Computed values

AlB2-type vanadium diboride in #191 / PBE0 / volume 8 Å^3/atom; vs experiment: volume 7.93 Å³/atom (295 K, diffraction)
YAg2 in I4/mmm / r2SCAN0 / E_f -0.3 eV/atom; vs experiment: formation enthalpy -79.8 kJ/mol (high-temperature direct synthesis calorimetry)
NaNO2 in Imm2 / PBE0, Reuss's bound, as under hydrostatic pressure / incompressibility 25 GPa; vs experiment: bulk modulus 21.9 GPa (single crystal, X-ray diffraction in a diamond anvil cell)
Ba4Ru3O10 in #64 / MS2 / volume 15 Å^3/atom
matlockite-type lead fluorobromide / HSE06+D3 / incompressibility 50 GPa
hexagonal rhenium diboride / MACE-MPA-0 (a learned potential that was trained on PBE), at its own relaxed structure and not DFT's / E_f -0.4 eV/atom
Tl2Hg3Se4 in #15 / vdW-DF3-opt2 / computed bandgap energy 0.9 eV; vs experiment: optical gap 1.57 eV (at an unstated temperature)
spinel-type potassium tetracyanocadmate / rev-vdW-DF2 / modulus of elasticity in shear (isotropic) 2.58 GPa / orientation-averaged Young's modulus 7.35 GPa / Poisson's ratio of a randomly oriented polycrystal 0.428 / elastic modulus C11 21.4 GPa / elastic modulus C12 14.7 GPa / elastic modulus C13 14.7 GPa
YNiSb in #216, on the r2SCAN structure / DD-RSH-CAM (remark: without spin–orbit coupling, which may invert its bands) / computed bandgap energy 0.2 eV
Y2Mo4O15 in #14 / r2SCAN+D3 (remark: D3 may have made this false) / E_f -2.6 eV/atom
phenacite (beryllium silicate) / DFT-PBEsol / modulus of elasticity in shear (isotropic) 95.2 GPa / orientation-averaged Young's modulus 243 GPa / Poisson's ratio of a randomly oriented polycrystal 0.278 / elastic modulus C11 314 GPa / elastic modulus C12 136 GPa / elastic modulus C13 90.3 GPa; vs experiment: shear modulus 98.9 GPa (phenacite, single crystal, 298 K, isotropic average), C11 341.9 GPa (phenacite, single crystal, 298 K), C12 148 GPa, C13 136 GPa (phenacite, single crystal, 298 K)
VAu2 in #63 / SCAN / E_f -0.3 eV/atom